DFT results

| Crystal | Symmetry | System | Method | Theoretical band gap [eV] | observed |
|---|---|---|---|---|---|
| orthorhombic perovskite lanthanum gallium oxide | - | - | r2SCAN+D3 | 4.48 | band gap = 4.4 eV |
| La3CuO2S3 | Pnma | at the r²SCAN equilibrium geometry | B3LYP | 2.32 | - |
| monazite-type cerous phosphate | - | - | optB86b-vdW | 0.14 | - |
| α-bismuth sesquioxide | P2_1/c | at the r²SCAN equilibrium geometry | HSE06 | 3.37 | band gap = 2.85 eV (α, monoclinic) |
| NaGe3P3 | Pmc21 | on the r2SCAN structure | evGW0 | 2.10 | optical gap = 2.06 eV (at an unstated temperature, by diffuse reflectance) |
| β-silver orthomolybdate | - | at the r²SCAN equilibrium geometry | HSE06 with spin-orbit coupling | 3.51 | optical gap = 3.38 eV (the highest of five samples, the lowest being 3.30 eV, at an unstated temperature, by diffuse reflectance, on a powder) |
| vacancy-ordered double perovskite rubidium hexabromotellurate(IV) | - | geometry: r2SCAN-rVV10 | evGW0 | 3.45 | optical gap = 2.07 eV (powder, UV-visible absorption edge) |
| Rb2CuVS4 | Fddd | geometry: r2SCAN-rVV10 | evGW0 | 2.88 | - |
| K2Ce(PO4)2 | I41/amd | - | AM05 | 1.53 | K2Ce(PO4)2 (P21/c): band gap = 2.46 eV (optical absorption) |
| demicheleite-(Br) (bismuth thiobromide) | - | - | r2SCAN+rVV10, corrected for spin-orbit coupling | 1.67 | band gap = 1.88 eV (SbSI type) |
| LiN3 | C2/m | - | rev-vdW-DF2 | 3.66 | - |
| Ba2B6O9(OH)4 | P21 | - | HSE06 | 7.15 | - |
| wurtzite ZnO | P63mc | on the r2SCAN structure | HSE06 with spin-orbit coupling | 2.52 | band gap = 3.25 eV |
| SrBi2O6 | P-31m | at the r²SCAN equilibrium geometry | B3LYP | 3.02 | optical gap = 2.0 eV (diffuse reflectance) |
| Heusler Ru2TiSi | - | - | revPBE | 0.00 | band gap = 0.24 eV (polycrystal) |
| ilmenite-type sodium metabismuthate | - | at the r²SCAN equilibrium geometry | G0W0 from PBE | 2.77 | band gap = 2.53 eV |
| stannic fluoride (SnF4) | I4/mmm | - | rev-vdW-DF2 | 3.18 | - |
| tetragonal bismuth(III) oxychloride | - | - | SCAN | 2.89 | band gap = 3.46 eV (matlockite (PbFCl type), single crystal, indirect) |
| full-Heusler Ru2VGe | - | - | HSEsol | 0.00 | - |
| marcasite-type RuSb2 | Pnnm | on the r2SCAN structure | PBE0 | 1.12 | band gap = 0.3 eV (powder, 300 K, thermal activation of conductivity) |
| KBOC (K3B6O10Cl) | R3m | - | r2SCAN+rVV10 | 6.05 | - |
| beryllium aluminium oxide (BeAl2O4) | Pnma | - | HSE06 | 8.38 | band gap = 9.0 eV (approximate value) |
| Swarts reagent (SbF3) | Ama2 | - | BLYP | 4.53 | optical gap = 4.3 eV (UV-vis-NIR absorption edge) |
| tetragonal europium(III) vanadate | I4_1/amd | - | r2SCAN0 | 4.93 | - |
| Rb3Sb2Br9 | P-3m1 | geometry: r2SCAN-rVV10 | G0W0 from PBE | 3.00 | optical gap = 2.48 eV (at an unstated temperature) |
| monoclinic sodium metathioantimonite | - | at the r²SCAN equilibrium geometry | G0W0 from r2SCAN, plus r2SCAN's shift by spin-orbit coupling | 1.90 | optical gap = 1.73 eV (at room temperature, by diffuse reflectance, on a powder) |
| marcasite-type osmium diantimonide | - | at the r²SCAN equilibrium geometry | PBEsol with its own U and V | 0.43 | optical gap = 0.21 eV (at 298 K, by diffuse reflectance) |
| trirutile zinc antimonate | - | at the r²SCAN equilibrium geometry | G0W0 from r2SCAN | 3.25 | band gap = 3.35 eV (powder, UV-vis diffuse reflectance) |
| natrotantite (Na2Ta4O11) | - | - | r²SCAN | 4.02 | band gap = 4.1 eV (powder, UV-vis diffuse reflectance) |
| Na2In2GeS6 | Cc | - | r2SCAN0 | 4.45 | band gap = 3.17 eV (powder, 298 K, UV-vis diffuse reflectance) |
| BaSnS2 | P2_1/c | geometry: r2SCAN-rVV10 | LC-ωPBE | 6.67 | band gap = 2.4 eV (monoclinic) |
| Sr2Si5N8 | Pmn2_1 | - | r2SCAN0 | 5.53 | optical gap = 4.68 eV (at an unstated temperature, by diffuse reflection, on a powder) |